First-principles data

crystal; space group; case; functional; remark; result; experimental value
hexagonal Mn3Ga; -; -; PET-OMat-S (machine-learned potential); not the ground state; volume 12.1 Å³/atom; -
FeCoNi2; Pmm2; (001) plane strained biaxially by -3%; DFT (PBE); -; "density of states within about 0.2 eV of the Fermi level 0.718 states/eV per atom; spin polarisation near the Fermi level -52.68 %; largest spin moment on one atom 2.704 μB"; -
elemental barium-I; -; -; DFT (PBEsol); -; volume 58.7 Å³/atom; volume 63.44 Å³/atom (300 K, diffraction)
ScAlN2; P4/mmm; -; DFT (PBE); doubtful; static dielectric constant 85.6; -
L21 Ni2MnIn; -; -; r2SCAN meta-GGA; -; "density of states within about 0.2 eV of the Fermi level 0.688 states/eV per atom; mean Fermi velocity 4.602 10⁵ m/s; spin polarisation near the Fermi level -48.84 %; largest spin moment on one atom 3.724 μB"; ordered moment 3.7 μB (for Mn, 15 K, XMCD)
CoAgSi2; Pmn21; -; MACE-MPA-0 (machine-learned potential); without LO-TO splitting; highest zone-center phonon frequency 366 cm-1; -
InAlPSb; P3m1; -; r2SCAN meta-GGA; -; "shear modulus (Hill average) 32.15 GPa; Young's modulus (Hill average) 82.04 GPa; elastic constant C11 107.6 GPa; elastic constant C12 42.19 GPa; elastic constant C13 29.52 GPa"; -
Ti3S2Se4; P-3m1; -; RPBE; -; density of states within about 0.2 eV of the Fermi level 0.282 states/eV per atom; -
ScIn2GaO6; R3; -; PBE0; -; calculated smallest direct gap 4.652 eV; -
rock-salt indium mononitride; Fm-3m; -; r2SCAN meta-GGA; -; volume 12.6 Å³/atom; InN (P63mc): volume 15.39 Å³/atom (diffraction)
Ti2Ta2NbVC6; Amm2; -; r2SCAN meta-GGA; -; density of states within about 0.4 eV of the Fermi level 0.376 states/eV per atom; -
Hg10SSe8Te; Cm; -; PET-MAD-S 1.6 (machine-learned potential); -; volume 29.9 Å³/atom; -
hexagonal NiSe; P63/mmc; at 2.5 GPa; r2SCAN meta-GGA; -; lowest optical phonon at the zone centre (negative if imaginary) 108.1 cm⁻¹; -
Sc3GaO6; R3; under an applied pressure of 20 GPa; DFT (PBEsol); -; change in volume -10.09 %; -
ZrSiO4; F-43m; on the lattice of TiSiO4; MACE-MPA-0 (machine-learned potential); -; lowest optical phonon at the zone centre (negative if imaginary) -251.0 cm⁻¹; -
MgCd2Zn3O6; Cm; (100) plane strained biaxially by +3.6%, remaining dimensions unchanged; DFT (PBEsol); -; calculated smallest direct gap 0.453 eV; -
aluminium nitride; -; in the GaN lattice; DFT (PBEsol); without LO-TO splitting; highest zone-center phonon frequency 651 cm-1; AlN (F-43m): highest zone-centre phonon 646 cm⁻¹ (film, infrared spectroscopic ellipsometry)
B31 nickel monosilicide; -; -; DFT (PBE); -; density of states within about 0.2 eV of the Fermi level 0.241 states/eV per atom; -
14H-carborundum; P3m1; (0001) plane strained biaxially by -3.6%; DFT (PBEsol); -; "lattice constant a 2.974 Å; lattice constant c 35.61 Å; density 3.418 g/cm³; mean distance to the nearest neighbour 1.840 Å; shortest distance from C to its first shell of neighbours 1.840 Å; longest distance from C to its first shell of neighbours 1.885 Å"; "unstrained SiC (P3m1): a = 3.08, c = 35.277 Å (diffraction); unstrained SiC (hexagonal, P63mc): density 3.2 g/cm³ (300 K)"
strontium disilicide; P-3m1; -; DFT-LDA; -; lowest optical phonon at the zone centre (negative if imaginary) 162.7 cm⁻¹; -
Ag2InScO4; P-3m1; +2% biaxial strain in the (0001) plane; PET-MAD-S 1.6 (machine-learned potential); -; "energy relative to the unstrained cell 7.456 meV/atom; mean in-plane stress, positive in tension 4.061 GPa"; -
PdNi; P-6m2; (10-10) plane strained biaxially by +0.75%; DFT-LDA; -; "density of states within about 0.2 eV of the Fermi level 2.077 states/eV per atom; mean Fermi velocity 1.931 10⁵ m/s; spin polarisation near the Fermi level -80.61 %; largest spin moment on one atom 0.822 μB"; -
MnS2; Pnnm; +1.5% uniaxial strain along [100]; SevenNet-l3i5 (machine-learned potential); -; volume 14.2 Å³/atom; unstrained MnS2 (Pa-3): volume 18.76 Å³/atom (diffraction)
HfAuAl; F-43m; -; r2SCAN meta-GGA; -; hole mass (harmonic mean over directions) 0.939 m_e; -
Zr2HfSiO8; I-4m2; -; MACE-MPA-0 (machine-learned potential); -; volume 12.6 Å³/atom; -
ZrSnSSe3; P3m1; -1.2% biaxial strain in the (0001) plane; rev-vdW-DF2; doubtful: the gap is so narrow that the bands may be inverted; mean electron effective mass 0.40 m_e; -
Cd6SeS2Te3; P31m; -; PET-OMat-S (machine-learned potential); -; volume 31.7 Å³/atom; -
Cr2ZrCN2; I4mm; -2.4% biaxial strain in the (001) plane; WC; -; net magnetic moment 0.73 μB/atom; -
CsPbSnI5; Fmmm; -; DFT-LDA; -; volume 37.0 Å³/atom; -
CaEu2Ga3Si3; P63/mmc; -; PBE+U; -; volume 22.8 Å³/atom; -
Sn2Ge2P2IBr; -; two-dimensional structure, both in-plane lattice constants changed by +0.75%; DFT (PBEsol); -; "energy relative to the unstrained cell 0.481 meV/atom; mean in-plane stress, positive in tension 0.591 N/m"; -
CoV2; Fm-3m; -; SevenNet-0 (machine-learned potential); without LO-TO splitting; highest zone-center phonon frequency 196 cm-1; -